First-principles data

| compound | space group | case | theory | remark | result | experiment |
|---|---|---|---|---|---|---|
| Sr2NbN3 (strontium niobium nitride) | C2/c | - | SevenNet-0+D3(BJ) (machine-learned potential) | - | atomic volume 17.4 Å^3/atom | - |
| Ba2RuFeO6 (barium ruthenium iron oxide) | Fm-3m | - | rev-vdW-DF2+U+SOC | - | magnetization M 0.72 μ_B/atom | - |
| VCu3 intermetallic | P63/mmc | - | PBEsol | not the ground state; without LO-TO splitting | highest optical phonon frequency at Γ 276 cm-1 | - |
| Zr4RhCo3 intermetallic | P4/mmm | - | WC | - | D(E) averaged from about 0.2 eV below to about 0.2 eV above EF 1.075 states/eV per atom | - |
| Ba2ZnSO6 | R-3m | - | PBEsol | - | ΔHf -1.98 eV/atom | - |
| dicobalt nitride | Pbcn | - | HSE03 | - | computed VBM–CBM gap 0.00 eV | - |
| CaReF6 | R-3 | -1.6% uniaxial strain along [0001] | PBEsol | - | magnetization M 0.38 μ_B/atom | - |
| NbCo2 intermetallic | P63/mmc | - | r²SCAN-L | - | D(E) averaged from about 0.4 eV below to about 0.4 eV above EF 1.429 states/eV per atom; DOS spin polarization near EF -10.30 %; maximum local spin moment 1.072 μB | - |
| Si2H2Cl4 | P21/c | at 1 GPa | HSE06+D3 | - | unit-cell edge length a 6.994 Å; b-axis lattice constant 6.364 Å; c-axis lattice parameter 8.253 Å; ρ_calc 1.879 g/cm3; mean nearest-neighbour (NN) spacing 1.755 Å; minimum distance from Si to its nearest neighbors 1.470 Å | - |
| NbNi2Si3 (niobium nickel silicide) | R3m | - | r²SCAN | - | ΔHf -0.37 eV/atom | - |
| SrPbGeSe4 | Ama2 | - | r²SCAN | - | strong-absorption edge at α = 10 × 10⁴ cm⁻¹ 2.407 eV; optical reflectivity at a wavelength of 589 nm 29.84 %; index of refraction n for 589 nm light 3.404; k at 589 nm 0.103; index of refraction n for 193 nm light 1.803; k at 193 nm 2.004 | - |
| In2Al4As5P | P3m1 | - | r²SCAN | - | atomic volume 24.2 Å^3/atom | - |
| marcasite iron disulfide | - | -1.2% uniaxial strain along [010] | r²SCAN | - | unit-cell edge length a 4.432 Å; b-axis lattice constant 5.336 Å; c-axis lattice parameter 3.384 Å; ρ_calc 4.977 g/cm3; mean nearest-neighbour (NN) spacing 2.202 Å; minimum distance from Fe to its nearest neighbors 2.207 Å | FeS2 (Pnnm): a = 4.445, b = 5.425, c = 3.386 Å (diffraction, on the paper's own axes); unstrained FeS2 (marcasite, Pnnm): density 4.9 g/cm³ (mineral specific gravity) |
| V6GaN | R-3 | - | r²SCAN | - | D(E) averaged from about 0.2 eV below to about 0.2 eV above EF 0.913 states/eV per atom | - |
| Heusler MnCo2Ge | - | - | TASK | - | magnetization M 1.30 μ_B/atom | saturation moment per atom 1.27 μB (low temperature compared to Tc, SQUID magnetometry) |
| Ba2MgBi2 intermetallic | Cmc21 | - | PET-OMat-S (machine-learned potential) | - | ΔHf -0.79 eV/atom | - |
| C14H14Br2N2OZn | P-1 | - | r²SCAN+D3(BJ)-ATM | - | atomic volume 11.3 Å^3/atom | - |
| W3Co3Pt2 intermetallic | Pmm2 | - | r²SCAN-L | - | D(E) averaged from about 0.2 eV below to about 0.2 eV above EF 0.762 states/eV per atom; DOS spin polarization near EF -29.07 %; maximum local spin moment 1.717 μB | - |
| ZrMnGaC (zirconium manganese gallium carbide) | P-6m2 | - | PBEsol+DMFT | - | largest lasting magnetic moment of any d shell in the paramagnetic regime 0.991 μB; largest instantaneous d-shell magnetic moment 2.144 μB; QP mass enhancement 1.954 | - |
| Fe2In | P-3m1 | on the lattice of Fe2Al | WC | - | magnetization M 1.46 μ_B/atom | - |
| MoSi | P213 | - | HSE06 | - | D(E) averaged from about 0.2 eV below to about 0.2 eV above EF 0.429 states/eV per atom | - |
| UO2Br | Cmcm | - | B3PW91 | - | maximum local spin moment 1.068 μB | - |
| CsSnH (cesium tin hydride) | P21/m | - | r²SCAN0 | - | computed direct band gap 2.030 eV | - |
| LaLuAsBi | R3m | - | PBEsol | - | D(E) averaged from about 0.2 eV below to about 0.2 eV above EF 0.188 states/eV per atom; avg. Fermi velocity vF 5.867 10⁵ m/s | - |
| Hf3ZrO8 (hafnium zirconium oxide) | R-3m | at 15 GPa | r²SCAN | doubtful: two programs disagree under PBEsol | average electron effective mass 1.10 m0 | - |
| Mn3HgS2Se2 | R3m | - | SevenNet-0 (machine-learned potential) | - | ΔHf -0.35 eV/atom | - |
| Rb2Ag2ZrSe4 (rubidium silver zirconium selenide) | C222 | - | PET-MAD-S 1.6 (machine-learned potential) | - | bulk modulus K 22 GPa | - |
| Sc4Au3Cu intermetallic | P4/mmm | +1.5% biaxial strain in the (001) plane | vdW-DF-cx | - | D(E) averaged from about 0.2 eV below to about 0.2 eV above EF 0.775 states/eV per atom | - |
| LaTaO4 | Cmc21 | +1.5% shear strain between [001] and [100] | PBEsol | - | average electron effective mass 1.47 m0 | - |
| ScTiFe2C | P4/mmm | - | PBEsol+SOC | - | D(E) averaged from about 0.2 eV below to about 0.2 eV above EF 1.283 states/eV per atom | - |
| Tl3SeO4F | I4/mcm | +2.4% uniaxial strain along [001] | r²SCAN | - | mean transverse normal strain -0.932 % | - |
| Hg2InGa4 | C2/m | - | r²SCAN | doubtful: it includes the strain energy of another functional's geometry | ΔHf 0.12 eV/atom | - |